Computed values

In the lab, LaCuOS (P4/nmm) shows a density of 6.14 g/cm³ (measured density) and a = 3.993, c = 8.553 Å (ZrCuSiAs type). We ran r²SCAN on LaCuOS in P4/nmm and found that its calculated density is 6.167 g/cm3, its avg. NN distance r_NN is 2.381 Å, its a-axis lattice constant is 3.977 Å, its length of lattice vector c is 8.530 Å and its mean bond length between the S site and its 4 nearest neighbours is 2.405 Å. Experimentally, SnSe2 (trigonal, P-3m1) has a density of 6.01 g/cm³. When tin diselenide in I-42d is calculated with GGA-PBE, the calculated density is 4.466 g/cm3, the avg. NN distance r_NN is 2.573 Å, the a-axis lattice constant is 6.271 Å, the length of lattice vector c is 10.46 Å and the mean bond length between the Sn site and its 4 nearest neighbours is 2.573 Å. When Ca2FeNbO6 in P4/mmm is calculated with GGA-PBEsol, the calculated density is 4.660 g/cm3, the avg. NN distance r_NN is 2.042 Å, the a-axis lattice constant is 3.881 Å, the length of lattice vector c is 7.685 Å and the mean bond length between the Ca site and its 12 nearest neighbours is 2.747 Å. In experiments on VFe2Al (Fm-3m), a = 5.76 Å. We ran GGA-PBEsol on full-Heusler VFe2Al and found that its calculated density is 7.022 g/cm3, its avg. NN distance r_NN is 2.442 Å, its a-axis lattice constant is 5.640 Å and its mean bond length between the Fe site and its 8 nearest neighbours is 2.442 Å.